Calculated properties

Calculations on MoN [P63mc] with DFT (PBEsol) yield a volume per atom of 11 Å3/atom.

With HSE06@PBE, we obtain for Al₂PBr [R3m] a calculated Eg^dir of 1.307 eV.

With DFT (PBEsol), we obtain for SrAl₂ZrO₆ [I4̄2m] (under 2.5 GPa pressure) a unit-cell edge length a of 5.166 Å, a lattice constant c of 7.480 Å, a crystal density of 5.470 g cm⁻³, an average nearest-neighbour interatomic distance of 1.971 Å, a min. Al–1NN distance of 1.870 Å and a d_max from Al to its first coordination shell of 1.904 Å.

With PBE0@PBE, we obtain for Ga5AlP6 [Cm] (-1% biaxial strain in the (001) plane) a calculated Eg^dir of 3.303 eV.

Calculations on barium peroxide [Cmmm] with DFT (PBEsol) yield a total energy with respect to the I4/mmm structure of 128.5 meV atom⁻¹.

With SevenNet-0 (machine-learned potential), we obtain for calcium fluoride [Fm3̄m] a volume per atom of 14 Å3/atom. Experimentally, CaF2 (Fm-3m) has a volume of 13.59 Å³/atom (298 K, diffraction).

With MACE-MPA-0 (machine-learned potential), we obtain for hexagonal Rb3Sb [P63/mmc] (-4.5% uniaxial strain along [1-100]) a volume per atom of 49 Å3/atom.

Calculations on zirconium dioxide [P4₂/nmc] (+1% [110] uniaxial strain, lateral dimensions fixed) with DFT (PBE) (remark: without LO-TO splitting) yield an ω_max(Γ) of 609 cm^-1. Measurements on unstrained ZrO2 (tetragonal, P42/nmc) find a highest zone-centre phonon of 648 cm⁻¹ (powder, Raman spectroscopy).

With DFT (PBE), we obtain for La₅YO₉ [P3m1] (remark: doubtful) a harmonic average of the effective mass of holes over crystal directions of 4.497 m₀.

Calculations on CoMoSi₄ [Cmmm] with DFT (PBEsol) yield a min. optical phonon freq. at Γ (imag. as negative) of -129.8 cm^-1.

Calculations on Sr₆CN₂Te [P4/mmm] (under 6 GPa pressure) with HSE06@PBE yield a calculated Eg^dir of 0.811 eV.

Calculations on ordered Ba₀.₅Ca₀.₅MgZn [Amm2] with MACE-MPA-0 (machine-learned potential) yield a min. optical phonon freq. at Γ (imag. as negative) of 36.18 cm^-1.

With r2SCAN+D3(BJ), we obtain for BiSbSeTe₂ [C2/m] ((100) biaxial strain, ε = +1.6%) an energy relative to the unstrained structure of 3.896 meV atom⁻¹ and a mean in-plane normal stress in the tension-positive convention of 1.209 GPa.

Calculations on ordered In₀.₅Al₀.₅Sn₂P [P6̄m2] with vdW-DF2 (remark: doubtful: it includes the strain energy of another functional's geometry) yield an E_f of 0.3 eV per atom.

Calculations on NaCa [P4/mmm] with DFT (PBE) (remark: doubtful) yield an average band velocity magnitude at EF of 5.535 10⁵ m/s.

Calculations on Co₂OS [R3m] with DFT (PBEsol) yield a magnetic moment of 0.0 μB/atom.

With LAK, we obtain for WMo4 [R-3m] an electronic DOS in a window of about ±0.2 eV centered on the Fermi energy of 0.702 states/eV per atom.

Calculations on Li₃V₆O₁₆ [Pm] with r2SCAN meta-GGA yield a magnetic moment of 0.0 μB/atom.

With r2SCAN meta-GGA, we obtain for PdAu₇ [Fm3̄m] a volume per atom of 17 Å3/atom.

Calculations on ScAl₃O₆ [R3] with SevenNet-l3i5 (machine-learned potential) yield a bulk modulus K of 209 GPa.

Calculations on calcium nitride chloride [P3̄m1] with SevenNet-0 (machine-learned potential) yield an E_f of -1.6 eV per atom.

Calculations on FeCoNi₂B₄ [Pmm2] ([100]–[010] shear strain: +1.5%) with DFT (PBE) yield an average nearest-neighbour interatomic distance of 1.952 Å, a min. Fe–1NN distance of 2.076 Å and a d_max from Fe to its first coordination shell of 2.160 Å.

Calculations on 4H-silicon carbide with WC yield a conduction-band effective mass of 0.35 m₀. In experiments on SiC (P63mc), the electron mass is 0.36 m_e (4H, conductivity).

With r2SCAN meta-GGA, we obtain for LiCoSc₂ [Fm3̄m] (at the lattice parameters of LiRhSc₂) an electronic DOS in a window of about ±0.2 eV centered on the Fermi energy of 0.684 states/eV per atom, an average band velocity magnitude at EF of 3.547 10⁵ m/s, a DOS spin polarization near EF of -3.76 % and a highest spin moment of any atom of 1.111 μB.

With HSE06@PBE, we obtain for ordered Na₀.₅Li₀.₅TaO₃ [Fm3̄m] (under 2.5 GPa pressure) a calculated E_gap of 4.2 eV.

With DFT (PBE), we obtain for W7Co6B8 [P6/m] a unit-cell edge length a of 8.737 Å and a lattice constant c of 3.229 Å.

With LAK, we obtain for RbCuMgF₄ [P4/mmm] a calculated Eg^dir of 1.867 eV.

Calculations on TaWCN [Cm] (+1.5% uniaxial strain parallel to [010]) with SevenNet-0 (machine-learned potential) yield an energy relative to the unstrained structure of 2.624 meV atom⁻¹ and a uniaxial stress (tension positive) of 5.065 GPa.

With DFT-LDA, we obtain for MoVS₄ [P6̄m2] (remark: doubtful: it includes the strain energy of another functional's geometry) an E_f of -1.1 eV per atom.

With DFT-LDA, we obtain for LiAlNbP3 [Ama2] (remark: doubtful: the average over energy may be far from the value at the Fermi level itself, and can even change the other way) an electronic DOS in a window of about ±0.4 eV centered on the Fermi energy of 0.328 states/eV per atom.

With DFT (PBEsol), we obtain for K₂AgSbBr₆ [Fm3̄m] a harmonic average of the effective mass of holes over crystal directions of 0.294 m₀.

With r2SCAN meta-GGA, we obtain for ScGaN2 [P4/mmm] (-2.4% uniaxial strain along [100]) a lattice constant c of 4.445 Å, a crystal density of 5.670 g cm⁻³, an average nearest-neighbour interatomic distance of 2.168 Å, a min. Ga–1NN distance of 2.168 Å, a d_max from Ga to its first coordination shell of 2.223 Å and a strain averaged over the two transverse directions of 0.499 %.